First-principles data

CsZn4P3 [P4/mmm] by r²SCAN+D3(BJ) -> calculated widest gap near the Fermi level 0.385 eV, calculated gap between filled and empty levels 0.385 eV
Rb4SeTe [R-3m, rhombohedral] by DFT-HSE06 -> calculated widest gap near the Fermi level 2.557 eV, calculated gap between filled and empty levels 2.557 eV
Al2B5N7 [C2], Pb substituting for Al, 1 in 6 by TM -> calculated widest gap near the Fermi level 2.951 eV, calculated gap between filled and empty levels 0.110 eV
Mg2SnSiN4 [P222_1, orthorhombic], P substituting for N (PN) (next to 2 Si), 6.25% P doping by DFT-HSE06 -> calculated widest gap near the Fermi level 2.049 eV, calculated gap between filled and empty levels 2.049 eV
Zn2CdTe3 [Cmc2_1, orthorhombic], In substituting for Zn (InZn), 8.33% In doping by DFT-HSE06 -> calculated widest gap near the Fermi level 1.628 eV, calculated gap between filled and empty levels 0.000 eV
Na2GeS3 [P2_1/c, monoclinic], O substituting for S (OS) (5-fold site), 1 out of 12 by HISS -> calculated widest gap near the Fermi level 4.309 eV, calculated gap between filled and empty levels 4.309 eV
SnGe2Si5 [Amm2, orthorhombic], C substituting for Sn (CSn), 1 out of 4 by DFT-HSE06 -> calculated widest gap near the Fermi level 0.829 eV, calculated gap between filled and empty levels 0.829 eV
BeZnTe2 [Pmc2_1, orthorhombic], neutral interstitial Kr atom (Kr_i), supercell of 32 atoms by DFT-HSE06 -> calculated widest gap near the Fermi level 2.201 eV, calculated gap between filled and empty levels 2.201 eV
CaTiGe2O7 [C2] by DFT-r2SCAN -> calculated widest gap near the Fermi level 3.613 eV, calculated gap between filled and empty levels 3.613 eV
Cd3SnSe4 [I-42m], Li substituting for Sn, 1 in 4 by RS-DDH (remark: doubtful: a missing or small moment may come from starting with too little spin, or none) -> calculated widest gap near the Fermi level 1.011 eV, net spin moment of the cell 0.000 μB, largest spin moment on one atom 0.000 μB
AgNi2IO6 [R3, rhombohedral], neutral Ni on the Ag site (NiAg), supercell of 40 atoms by DFT-HSE06 (remark: doubtful) -> calculated widest gap near the Fermi level 1.089 eV, calculated gap between filled and empty levels 0.000 eV, net spin moment of the cell 9 μB, largest spin moment on one atom 1.724 μB
Ba2P7Br [P2_1/m, monoclinic], neutral P vacancy (VP) (site 3 of 5), supercell of 40 atoms by DD-r²SCANH -> calculated widest gap near the Fermi level 1.193 eV, calculated gap between filled and empty levels 1.110 eV, net spin moment of the cell 1 μB, largest spin moment on one atom 0.105 μB
Cd4ZnO5 [R3m, rhombohedral], Cu substituting for Zn (CuZn), 1 out of 4 by HISS -> calculated widest gap near the Fermi level 1.901 eV, calculated gap between filled and empty levels 1.901 eV, net spin moment of the cell 1 μB, largest spin moment on one atom 0.785 μB; vs measured: Cd0.8Zn0.2O (alloy, Fm-3m): optical gap 2.52 eV (film, Optical gap)
ZrSe2Cl2, two-dimensional structure by DFT (LDA) -> calculated widest gap near the Fermi level 1.374 eV, calculated gap between filled and empty levels 1.374 eV
CsRb2Au3As2 [R-3m, rhombohedral] by GAM -> calculated widest gap near the Fermi level 1.294 eV, calculated gap between filled and empty levels 1.294 eV
ferroelectric LiNbO3, Ir substituting for Nb (IrNb), 1 out of 8 by DFT-HSE06 -> calculated widest gap near the Fermi level 1.382 eV, calculated gap between filled and empty levels 1.145 eV, net spin moment of the cell 2 μB, largest spin moment on one atom 1.213 μB; vs measured: undoped LiNbO3 (ferroelectric, congruent, R3c): optical gap 3.94 eV (UV-VIS absorption)